| formula | space group | case | theory | remark | result | measured |
|---|---|---|---|---|---|---|
| LaNi2Ga5 | Immm | - | DFT-r2SCAN | - | E_f -0.6 eV per atom | - |
| BaSrAg₂Zn₂ | P3̄m1, trigonal | - | DFT-HSE06 | - | calculated band gap 0.0 eV | - |
| MoZn₂Al | P4/mmm, tetragonal | under +4.5% shear between [100] and [001] | DFT-HSE06 | - | density of states within about 0.2 eV of the Fermi energy 0.413 states/eV per atom; mean Fermi velocity ⟨vF⟩ 4.896 10⁵ m/s; strain energy Es 9.596 meV per atom; shearing stress (τ) 4.820 GPa | - |
| Sr4AsP | Cmcm | - | DFT-HSE06 | - | E_f -0.9 eV per atom | - |
| GeB | Iba2, orthorhombic | lattice parameters set to GeC values | optB88-vdW | - | density of states within about 0.2 eV of the Fermi energy 0.301 states/eV per atom | - |
| hexagonal ZnTe | P6₃mc, hexagonal | under +2.25% shear between [11̄00] and [112̄0] | DFT-PBEsol | without LO-TO splitting | top zone-centre optical mode 184 cm⁻¹ | unstrained ZnTe (zinc blende, F-43m): highest zone-centre phonon = 177 cm⁻¹ (single crystal, 300 K, off-resonance Raman) |
| Mg2ZrO4 | C2/m | - | DFT-r2SCAN | - | hole effective mass mh* harmonically averaged over directions 0.992 m_e; modulus of rigidity (Hill average) 63.56 GPa; E_Hill 166.0 GPa; νH 0.306; longitudinal wave velocity of the polycrystalline aggregate 7.775 km s⁻¹ | - |
| CdIn₂SiAs₃P | Cm, monoclinic | - | DFT-PBEsol | - | volume per atom 25 Å3/atom | - |
| ScTaO₄ | I4̄m2, tetragonal | -2.25% strain applied along the [001] axis | DFT-PBEsol | - | volume per atom 13 Å3/atom | - |
| Cs₂MgI₂Cl₂ | I4/mmm, tetragonal | -2.25% uniaxial deformation along [100], cell otherwise fixed | DFT-r2SCAN | - | wavenumber of the lowest-lying optical phonon at the Brillouin zone centre (negative if imaginary) 36.84 cm⁻¹; mean clamped-ion dielectric constant 3.032; polarization-averaged long-wavelength refractive index 1.741 | - |
| AgBiF₄ | I4₁/amd, tetragonal | biaxially strained by +2.4% in the (001) plane | CAM-B3LYP | - | volume per atom 16 Å3/atom | - |
| WRu₂Ge | P4/mmm, tetragonal | - | DFT-HSE06 | - | E_f -0.2 eV per atom | - |
| Cd₂Sn₂As₂BiSb | C2, monoclinic | at p = 1 GPa | SevenNet-l3i5+D3(BJ) (machine-learned potential) | doubtful: it relaxed to a cell whose proportions differ from the given one's by over 8% | volume per atom 31 Å3/atom | - |
| W₂SnS₃Se₃ | Cm, monoclinic | biaxially strained by -1.6% in the (001) plane | r2SCAN50 | - | calculated Eg^dir 2.812 eV | - |
| CrAu2 | P63/mmc | - | DFT (LDA) | not the ground state | density of states within about 0.2 eV of the Fermi energy 1.096 states/eV per atom; largest on-site spin moment 0.000 Bohr magnetons; near-EF spin polarization 29.80 % | - |
| Fe₂AlV | Cmmm, orthorhombic | - | DFT-PBEsol | doubtful: the average over energy may be far from the value at the Fermi level itself, and can even change the other way | density of states within about 0.4 eV of the Fermi energy 0.663 states/eV per atom | - |